At the PET-OMAD-S (machine-learned potential) level, CaAuZn2Si in I4mm shows a cell volume per atom of 18.2 Å³/atom.
According to rVV10, V4Se3S5 in Cm has a cell volume per atom of 18.9 Å³/atom.
At the r²SCAN level, Hf3GeO8 in Pmmm shows a cell volume per atom of 11.8 Å³/atom.
According to PET-MAD-S 1.6 (machine-learned potential), AgHg2BSe2S2 in Pmn21 has a cell volume per atom of 22.4 Å³/atom.
According to PBEsol, Ti8NbVCo2 in I4/mmm has a cell volume per atom of 14.9 Å³/atom.
According to r²SCAN, Cs2PtH2 in I4/mmm has a cell volume per atom of 26.4 Å³/atom.
According to SevenNet-l3i5 (machine-learned potential), Ga2TeSSe in Cc has a cell volume per atom of 30.3 Å³/atom.
At the PET-OMat-S (machine-learned potential) level, Ag2SbAlS4 in I-4 shows a cell volume per atom of 24.6 Å³/atom.
At the PBEsol level, NaAgYInI6 in R3 shows a cell volume per atom of 37.9 Å³/atom.
According to HSE06, Cs4SiGeS6 in Cm has a cell volume per atom of 35.0 Å³/atom.
According to PET-OMat-S (machine-learned potential), BaTaN3 in Cmcm has a cell volume per atom of 18.1 Å³/atom.
At the r²SCAN level, CoNi3Si8 in Pm-3m (-2.25% [110] uniaxial strain) shows a cell volume per atom of 12.7 Å³/atom.
At the mBEEF level, BeZnSTe in R3m (-0.8% [0001] uniaxial strain) shows a cell volume per atom of 21.2 Å³/atom.
According to LC-ωPBE, CsRbSr2As2 in P4mm has a cell volume per atom of 39.8 Å³/atom.
According to r²SCAN, Ca2ScTaO6 in P4/mmm has a cell volume per atom of 12.9 Å³/atom.
According to HSE12s, Al4NPAs2 in P-42m has a cell volume per atom of 18.3 Å³/atom.
At the PBEsol level, Li2NaTaS4 in P-42m (biaxially strained by +1.5% in the (001) plane) shows a cell volume per atom of 32.1 Å³/atom.
According to PBEsol, Be2Hg2ZnS5 in I-4m2 (-1.2% uniaxial strain along [110]) has a cell volume per atom of 19.1 Å³/atom.
At the PBEsol level, LaZnSi in P63/mmc shows a cell volume per atom of 21.7 Å³/atom.
At the LDA level, Mo2GaC MAX phase in P63/mmc shows a cell volume per atom of 12.8 Å³/atom.
According to rVV10, NbPtMo2Se8 in Pmm2 has a cell volume per atom of 22.0 Å³/atom.
According to PBEsol+D3(BJ), K2AuP in Cmcm has a cell volume per atom of 25.3 Å³/atom. Experimentally, it has a volume of 27.90 Å³/atom (diffraction).
At the TM level, Cd2HfSnO6 in R3 (biaxially strained by +1.5% in the (0001) plane) shows a cell volume per atom of 12.8 Å³/atom.
At the spline MEAM (force field) level, BC8 silicon (biaxially strained by +1.5% in the (110) plane) shows a cell volume per atom of 17.4 Å³/atom. In experiments on unstrained Si (Ia-3), the volume is 18.26 Å³/atom (diffraction).
At the PBEsol level, SrThF6 in R-3 shows a cell volume per atom of 24.8 Å³/atom.
At the HSE12s level, Rb3KCu4O4 in Imm2 shows a cell volume per atom of 23.6 Å³/atom.
According to PBEsol, PbZn3Te4 in P-43m has a cell volume per atom of 32.2 Å³/atom.
At the CHGNet 0.3.0 (machine-learned potential) level, CdHg2Be2O5 in R3m shows a cell volume per atom of 12.8 Å³/atom.
At the PBEsol level, Ni4AgSb in C2/m shows a cell volume per atom of 12.8 Å³/atom.
According to r²SCAN+D3(BJ), Sn2GeSSe5 in P3m1 has a cell volume per atom of 24.6 Å³/atom.
At the BLYP level, MgAl4 in I4/m shows a cell volume per atom of 18.5 Å³/atom.
According to BEEF-vdW, SrZnIn in C2/m has a cell volume per atom of 28.1 Å³/atom.